First-principles data

compound & symmetry & system & measured & method & remark & mean atomic volume [A^3/atom] \\
\hline
CuNi & Cmmm & - & - & EAM (force field) & - & 11.6 \\
GaAuSe₂ & P3m1 & - & - & DFT (PBEsol) & - & 25.1 \\
LuRhCo & Imma & -1.5% biaxial strain in the (001) plane & - & PET-OMat-S (machine-learned potential) & - & 15.8 \\
Sn₄CuAu₂Co & P2/m & +1.5% strain applied along the [001] axis & - & DFT (PBEsol) & - & 19.6 \\
VNbTa₂O₁₀ & Pm & P = 3 GPa & - & MACE-MPA-0 (machine-learned potential) & - & 13.7 \\
AuI & P4₂/ncm & - & volume = 32.48 Å³/atom (diffraction) & r²SCAN+rVV10 & - & 32.2 \\
Cu₇InO₄ & C2/m & - & - & MACE-MPA-0 (machine-learned potential) & - & 14.4 \\
Ba₂GeO₄ & Pnma & P = 6 GPa & - & DFT (PBEsol) & - & 15.4 \\
InPb2TaO6 & P4/mmm & at 12 GPa & - & DFT (PBE) & - & 13.3 \\
Pb₈SSe₇ & Amm2 & +2% strain applied along the [100] axis & - & GFN1-xTB (tight binding) & - & 26.4 \\
hcp Pt & P63/mmc & - & Pt (Fm-3m): volume = 15.09 Å³/atom (diffraction) & SevenNet-l3i5 (machine-learned potential) & - & 15.8 \\
Fe₂BaGeO₆ & Cc & - & - & PBE+U & - & 13.6 \\
Cu₃TaTi₂ & P3m1 & P = 10 GPa & - & PET-MAD-S 1.6 (machine-learned potential) & - & 13.7 \\
Ga₂Fe₆C & P4/mmm & -3.6% equibiaxial strain in (100) & - & PET-OMat-S (machine-learned potential) & - & 10.7 \\
FePt2Ni & P4/mmm & - & - & EAM (force field) & not the ground state & 12.7 \\
4H-SiC & P63mc & +3% biaxial strain in the (0001) plane & unstrained SiC (R3m): volume = 10.35 Å³/atom (diffraction) & DFT (PBE) & - & 11.1 \\
PdFe₂Ru & P4/mmm & -1.6% strain applied along the [100] axis & - & DFT (PBEsol) & doubtful & 12.9 \\
CrMoO₆ & Amm2 & +3.6% equibiaxial strain in (001) & - & DFT (PBEsol) & - & 14.2 \\
In₆Se₇ & P2₁/m & - & In6Se7 (P21): volume = 25.55 Å³/atom (diffraction) & r2SCAN meta-GGA & - & 26.4 \\
PbZrO3 & Pm-3m & - & PbZrO3 (Pbam): volume = 14.27 Å³/atom (100 K, diffraction) & DFT (PBE) & - & 14.7 \\
cubic Mg₂Ge & - & - & - & r2SCAN meta-GGA & - & 21.5 \\
SnSi₄Ge₅ & R3m & +1% equibiaxial strain in (0001) & - & GFN1-xTB (tight binding) & - & 24.3 \\
wurtzite HgS & - & - & HgS (F-43m): volume = 25.05 Å³/atom (diffraction) & Stillinger-Weber (force field) & - & 25.1 \\
CdCu₂SiSe₄ & I4̄ & - & - & MACE-MPA-0 (machine-learned potential) & - & 23.4 \\